Simulation summary

Compound; Symmetry; Functional; Mean atomic volume [Å3/atom]; lab value
BaZrSnO5; I-4m2, #119; r2SCAN; 14; -
BaMoS3; P2_1/m, #11; r2SCAN; 27; -
SrCuO2; P4_2/mmc, #131; r²SCAN+U; 14; -
Ga2SiS5; C2221; r²SCAN+rVV10; 21; -
Zr7C2; C2/m, #12; r2SCAN; 20; -
Nb12Mn3Fe; Fm-3, #202; r2SCAN; 17; -
BaZrNbSe5; P-1; r2SCAN; 27; -
TlGaO3; R-3, #148; r2SCAN; 12; -
RbF (rubidium fluoride); Cmcm, #63; r2SCAN; 21; RbF (Fm-3m): volume = 22.43 Å³/atom (diffraction)
YV6S8; P1, #1; r2SCAN; 18; -
Au3HSe2O8; C2/m, #12; r2SCAN; 16; -
MnFe2Se4; Pban; r²SCAN+rVV10; 25; -